Simulation summary

3C-carborundum in F-43m / PET-OMat-S (machine-learned potential) / shear modulus (Hill average) 185.4 GPa / Young's modulus (Hill average) 429.9 GPa / elastic constant C11 384.0 GPa / elastic constant C12 123.5 GPa / elastic constant C44 234.9 GPa / Poisson's ratio (Hill average) 0.159 [expt.: shear modulus = 186 GPa (β), Young's modulus = 470 GPa (sphalerite), C11 = 390 GPa (cubic), C12 = 142 GPa (cubic), C44 = 256 GPa (zinc blende (3C, beta), quoted earlier experiment), Poisson's ratio = 0.17 (β)]
TiWRuNi in P4mm / PET-OMat-S (machine-learned potential) / formation energy -0.17 eV per atom
digallium pentatelluride (Ga2Te5) in I4/m / GGA-PBEsol / formation energy -0.21 eV per atom
NiAs-type RhBi / DFT-LDA / volume 20.2 Å³ per atom [expt.: volume = 20.55 Å³/atom (diffraction)]
Bi2VSbO8 in I-4 / GGA-PBE / density 7.280 g/cm³ / mean distance to the nearest neighbour 1.930 Å / lattice constant a 5.296 Å / lattice constant c 11.69 Å / mean distance from the Sb site to its 4 nearest neighbours 1.917 Å
Hf2ZrS2Se4, 2D sheet, εyy = +2.25%, other strain components zero, y in-plane and ⊥ shortest lattice vector / DFT-LDA (remark: doubtful) / mean electron effective mass 0.41 electron masses
Sn2SSe, 2D sheet / GGA-PBE (remark: doubtful) / electron affinity 3.36 eV
In3GaSe4 in P3m1, [1-100] axis strained uniaxially by -0.75% / PBE+D3(BJ) / mean transverse strain 0.191 %
MgZnHf2O6 in R3, +1% biaxial strain in the (11-20) plane, other dimensions held / GGA-PBEsol / energy relative to the unstrained cell 2.473 meV/atom / mean in-plane stress, positive in tension 3.830 GPa
Li5AgCl6 in C2/m, (010) in-plane biaxial strain of +2% / PET-OMAD-S+D3(BJ) (machine-learned potential) / energy relative to the unstrained cell 3.145 meV/atom / mean in-plane stress, positive in tension 1.521 GPa
Pt6GeSi2 in P-6 / revPBE (remark: doubtful: it includes the strain energy of another functional's geometry) / formation energy -0.51 eV per atom
GdGa2AlO6 in Cm / GGA-PBE / mean electron effective mass 0.30 electron masses
VZn2Al in P4/mmm, (100) in-plane biaxial strain of -3% / GGA-PBE (remark: without LO-TO splitting) / highest zone-center phonon frequency 351 cm⁻¹
CsRbNaScF6 in P4/nmm / PET-MAD-S 1.6 (machine-learned potential) / formation energy -3.62 eV per atom
α-zirconium / EAM (force field) / lowest optical phonon at the zone centre (negative if imaginary) 81.28 cm⁻¹
Li2NbSbO6 in R-3, in the Li2NbBiO6 lattice / GGA-PBE (remark: without LO-TO splitting) / highest zone-center phonon frequency 744 cm⁻¹
rock-salt BaTe in Fm-3m / r²SCAN / static dielectric constant 11.5
Sr2SnS4 in Ama2, [100] axis strained uniaxially by -2% / GLLB-SC (remark: doubtful) / hole mass (harmonic mean over directions) 1.012 m_e
Cd3SeTe2 in I-4m2, [100] axis strained uniaxially by -1.2% / PET-OMAD-S (machine-learned potential) / energy relative to the unstrained cell 0.598 meV/atom / uniaxial stress, positive in tension -0.501 GPa
Zr2PbSiO8 in I-4m2, [001] axis strained uniaxially by +1.6% / PBE0@PBE / theoretical smallest direct gap 4.610 eV
ZnSiSb2 in R3m / PBE+D3(BJ) / volume 27.4 Å³ per atom
D022 MoAl3 / GGA-PBEsol (remark: without LO-TO splitting) / highest zone-center phonon frequency 379 cm⁻¹
ScAlN2 in C2 / GGA-PBE / mean distance from the Al site to its 6 nearest neighbours 2.120 Å
NbW2Ta in P2/m, (001) in-plane biaxial strain of -1.6% / GGA-PBE (remark: doubtful) / energy relative to the unstrained cell 8.323 meV/atom
Sr2ZrRuO6 in P4/mmm, -0.5% uniaxial strain along [001] / GGA-PBEsol / lattice constant a 5.695 Å / lattice constant c 3.977 Å / density 5.968 g/cm³ / mean distance to the nearest neighbour 2.147 Å / shortest distance from Ru to its first shell of neighbours 1.969 Å / longest distance from Ru to its first shell of neighbours 1.988 Å
Zn3SeTe2 in P3m1 / rev-vdW-DF2 / mean electron effective mass 0.08 electron masses
MgCdZn2S4 in P3m1, P3m1-type order, 30% pairs of dissimilar atoms / r²SCAN / energy relative to the P3m1 order with 20% unlike pairs 2.489 meV/atom
ZrHfO4 in P-4m2, (001) in-plane biaxial strain of +1% / RPBE / volume 11.9 Å³ per atom
AuAg3 in R-3m / SCAN / density of states within about 0.2 eV of the Fermi level 0.258 states/eV per atom / mean Fermi velocity 13.47 10⁵ m/s
elemental antimony (Sb) in Pm-3m, at a pressure of 1 GPa / PBE+D3(BJ) / Poisson's ratio (Hill average) 0.329 [expt.: Sb (α-As type, R-3m) at ambient pressure: Poisson's ratio = 0.25]
zircon-type yttrium orthoarsenate in I4_1/amd / GGA-PBE / lowest optical phonon at the zone centre (negative if imaginary) 97.24 cm⁻¹ / mean electronic relative permittivity 3.595 / long-wavelength refractive index (mean over directions) 1.896 / birefringence (extraordinary less ordinary index) 0.143
YFO (YFeO3) in Pm-3m / GGA-PBE / density of states within about 0.2 eV of the Fermi level 0.490 states/eV per atom / spin polarisation near the Fermi level -66.84 % / largest spin moment on one atom 2.218 μB / shear modulus (Hill average) 68.17 GPa / Young's modulus (Hill average) 179.4 GPa / elastic constant C11 268.6 GPa